Cu2 Sb1 Zr1 (P63/mmc) by DFT-r2SCAN -> mean atomic volume 17.1 Å3/atom
O2 S1 (Aea2) by PBEsol+D3 -> mean atomic volume 14.4 Å3/atom; vs lab value: volume 18.45 Å³/atom (143 K, diffraction)
F5 Fr1 K1 Mn1 (Pmmm) by AK13 -> net magnetic moment μ 0.00 μB per atom
Re2 S2 Se4 Ta1 (P3m1) by r2SCAN+rVV10 -> D(E) averaged from about 0.2 eV below to about 0.2 eV above E_F 0.830 states/eV per atom
B2 TiCo (Pm-3m) by DFT (LDA) -> D(E) averaged from about 0.2 eV below to about 0.2 eV above E_F 1.302 states/eV per atom, average Fermi velocity 3.388 10⁵ m/s, maximum atom-resolved spin moment 0.000 μB
Al8 C2 O1 S7 (Cm), +0.75% biaxial strain in the (010) plane by MACE-MPA-0 (machine-learned potential) -> energy difference ΔE with respect to the unstrained lattice 0.719 meV per atom, mean in-plane stress (negative in compression) 0.799 GPa
As1 Bi1 Cd1 O5 (P-1), +3% biaxial strain in the (001) plane by DFT-r2SCAN -> electron effective mass 1.07 mₑ
P4 S9 (P21/c), -1% uniaxial strain along [100] by HSE06+D3(BJ) -> mean atomic volume 23.6 Å3/atom; vs lab value: unstrained P4 S9 (P21/c): volume 25.03 Å³/atom (diffraction)